DFT results

Within DFT-r2SCAN, a substitutional cadmium impurity at the aluminum site in β-Mn-type Al2Mo3C (substitution level 1/8) is found to have a density of states within about 0.4 eV of the Fermi energy of 0.598 states/eV per atom.
L12-ordered PtFe3 was studied in HSE12, where its largest single-site spin moment (m_max) equals 3.307 Bohr magnetons. Measurements on it find an ordered moment of 2.7 μB (for Fe).
Within HSE06+D3(BJ), a substitutional vanadium impurity at the tellurium site (site 1 of 3) in monoclinic As2Te3 (doped with 5.56% vanadium) is found to have a total magnetic moment per cell of 3 Bohr magnetons and a largest single-site spin moment (m_max) of 2.549 Bohr magnetons.
ZnPt2Si2 (C2/m) was studied in DFT-HSE06, where its density of states within about 0.4 eV of the Fermi energy equals 0.217 states/eV per atom, its VRH shear modulus G equals 67.83 GPa, its E_Hill equals 178.4 GPa and its ν_VRH equals 0.316.
N substituting for B (next to 4 Ru) in Ca2Ru3CoB4 (P-4m2) (1 in 16) was studied in SevenNet-l3i5 (machine-learned potential), where its substitutional energy equals 0.64 eV.
Within HISS, a (110)-oriented surface of Zr2Lu2O7 (C2/m) (film 10.9 angstroms in thickness) is found to have a computed minimum direct band gap of 5.767 eV.
A substitutional platinum impurity at the iron site in Al2Ir2Fe2TiZr (P-4m2) (substitution level 1/8) was studied in DFT-HSE06, where its computed energy gap between occupied and unoccupied states equals 0.000 eV, its total magnetic moment per cell equals 2 Bohr magnetons and its largest single-site spin moment (m_max) equals 1.613 Bohr magnetons.
A (110)-oriented surface of ZrSrO3 (C2/c) (film 11.1 angstroms in thickness) was studied in optB86b-vdW (remark: doubtful: it includes the strain energy of another functional's geometry), where its surface energy σ equals 1.75 J/m2.
A substitutional silver impurity at the tantalum site in IrTaSi (Pnma) (doped with 6.25% silver) was studied in OFR2, where its density of states within about 0.4 eV of the Fermi energy equals 0.366 states/eV per atom.
A neutral Sn-on-Ir antisite (site 2 of 3) in Sc2Ir3Sn2 (R3m) (28-atom cell) was studied in DFT-PBEsol, where its density of states within about 0.4 eV of the Fermi energy equals 0.299 states/eV per atom.
Within DFT-HSE06, a (010)-oriented surface of SnTa2O6 (C2/m) (film 7.7 angstroms in thickness) is found to have an IP of 6.23 eV.
Pt8W (I4/mmm) was studied in WC, where its density of states within about 0.2 eV of the Fermi energy equals 0.919 states/eV per atom.
Within DFT-PBEsol, a (10-10)-oriented surface of ordered Cd0.5Hg0.5S (R-3m) (film 7.1 angstroms in thickness) is found to have an electron affinity of 4.69 eV.
Within DFT-r2SCAN, a neutral calcium-on-scandium antisite in In9Sc2Ca (P4/mmm) (supercell size: 24 atoms) is found to have a density of states within about 0.4 eV of the Fermi energy of 0.438 states/eV per atom.
ScZr3S (Pm-3m) was studied in DFT-PBEsol, where its B_0 equals 110 GPa.
A sheet of NpO2F2 (R-3m) (3 layers) was studied in rVV10, where its computed VBM–CBM gap equals 0.27 eV.